With r²SCAN+D3(BJ)-ATM, we obtain for a Zr_Ga center in rhombohedral GaS (space group R-3m, no. 166) (1 in 14) a total spin moment m_s of the cell of 1 Bohr magnetons and a max. atomic spin moment m_s of 0.456 Bohr magnetons.

Calculations on the (110) surface of Co2Ni2GeSi3 (space group Fmm2) (11.0 Å film) with BEEF-vdW yield a calculated bandgap energy of 0.00 eV.

With DFT (PBEsol), we obtain for a (110)-oriented film of NiCu4 (about 8 Å thick ({210} on the underlying cubic axes)) an electron work function of 4.57 eV.

Calculations on a freestanding sheet of orthorhombic HfSnS4 (space group Pmc2_1, no. 26) (1 layer) with TASK yield an ionisation energy of 7.08 eV.

With DD-r²SCANH, we obtain for a Nd_La center in rhombohedral LaCoH6 (space group R-3m, no. 166) (1 in 4) (remark: doubtful: the run may have ended in a false, metastable or unconverged electronic or spin state) a calculated largest energy gap near the Fermi level of 1.404 eV, a calculated HOMO-LUMO gap of 1.404 eV and a max. atomic spin moment m_s of 2.740 Bohr magnetons.

Calculations on cubic V3Ir4Al8 (space group Pm-3m, no. 221) with MS-PBEl yield a density of states N(E) averaged over approximately E_F ± 0.4 eV of 0.546 states/eV per atom, a spin polarisation near the Fermi level of 43.39 % and a max. atomic spin moment m_s of 2.131 Bohr magnetons.

With rev-vdW-DF2, we obtain for RuNiGaAl (space group Pmmm) a density of states N(E) averaged over approximately E_F ± 0.4 eV of 0.337 states/eV per atom.

Calculations on tetragonal MnSn2 (space group I4/mcm, no. 140) with MACE-MPA-0 (machine-learned potential) yield a cell volume per atom of 20.2 A^3/atom. In experiments on MnSn2 (I4/mcm), the volume is 20.13 Å³/atom (diffraction).

With HSEsol, we obtain for Y3FeAl3Sn2 (space group P-62m) a density of states N(E) averaged over approximately E_F ± 0.2 eV of 0.176 states/eV per atom.

With PBEsol+SOC, we obtain for the B2 ZrCo(110) surface (6.7 Å film) (remark: not the ground state; doubtful: it includes the strain energy of another functional's geometry) a specific surface energy of 1.81 J/m2.

Calculations on a neutral Hg_Te center (site 6 of 7) in monoclinic Cd5Hg2Te7 (space group Cm, no. 8) (42-atom cell, from the pure elements) with PET-OMat-S (machine-learned potential) yield a defect formation enthalpy ΔH_f of 2.28 eV.

Calculations on rhombohedral SrCa2In4O9 (space group R32, no. 155) with DFT (PBEsol) (remark: doubtful) yield a reciprocal of the direction-averaged inverse hole effective mass of 1.937 m₀.

Calculations on a freestanding sheet of monoclinic TaPt2SSe5 (space group Cm, no. 8) (2 layers) with optB86b-vdW yield a density of states N(E) averaged over approximately E_F ± 0.2 eV of 0.466 states/eV per atom.

Calculations on orthorhombic Lu3Sc3In2O (space group Fmm2, no. 42) with r2SCAN meta-GGA yield a ΔE_f of -0.98 eV atom⁻¹.

With DFT (PBEsol), we obtain for a Sb_Se center (site 2 of 3) in monoclinic Cd2Zn4S3Se3 (space group Pm, no. 6) (1 in 6) a substitution energy E_sub of 2.25 eV.

With r²SCAN+rVV10, we obtain for tetragonal Nb2Ni (space group P4/nmm, no. 129) a cell volume per atom of 15.4 A^3/atom.

Calculations on hexagonal BaMo3Te3 (space group P6_3/m, no. 176) with r2SCAN meta-GGA yield a unit cell dimension a of 9.658 angstrom, a lattice constant c of 4.599 angstrom, a calculated density of 7.224 g/cm3, a mean nearest-neighbour distance of 2.865 angstrom and a mean interatomic distance between barium and its 12 nearest neighbouring atoms of 3.748 angstrom. Experimentally, it has a = 9.41, c = 4.57 Å.

With DFT (PBEsol), we obtain for a F_O center in tetragonal NaBa2O6I (space group I4/mmm, no. 139) (1 in 18) a total spin moment m_s of the cell of 1 Bohr magnetons and a max. atomic spin moment m_s of 0.150 Bohr magnetons.

With r2SCAN meta-GGA, we obtain for the tetragonal Cs2NbCl4I2(100) surface (space group I4/mmm, no. 139) (7.7 Å film) a specific surface energy of 0.10 J/m2.

Calculations on a neutral V_In center in hexagonal MgZr4InC2 (space group P-6m2, no. 187) (32-atom cell) with r²SCAN+SOC yield a density of states N(E) averaged over approximately E_F ± 0.4 eV of 0.558 states/eV per atom.

Calculations on the hexagonal Sc2SnN(10-10) surface (space group P6_3/mmc, no. 194) (14.1 Å film) with r2SCAN meta-GGA yield an electron work function of 3.35 eV.

Calculations on a Ca_Zn center in wurtzite ZnO (1 in 18) with HSE06 hybrid DFT yield a calculated largest energy gap near the Fermi level of 2.644 eV and a calculated HOMO-LUMO gap of 2.644 eV. When undoped ZnO (wurtzite, P63mc) is measured, the band gap is 3.35 eV (300 K, direct).

Calculations on Zn substituting for Ag in YAg2Al (space group Fm-3m) (1 in 32) with DFT (PBEsol) (remark: doubtful) yield a substitution energy E_sub of -0.24 eV.

Calculations on a neutral Mo-on-W antisite (site 2 of 2) in W3MoSi8 (space group P4/mmm) (48-atom cell, from the pure elements) with rev-vdW-DF2 (remark: doubtful: it includes the strain energy of another functional's geometry) yield a defect formation enthalpy ΔH_f of -0.57 eV.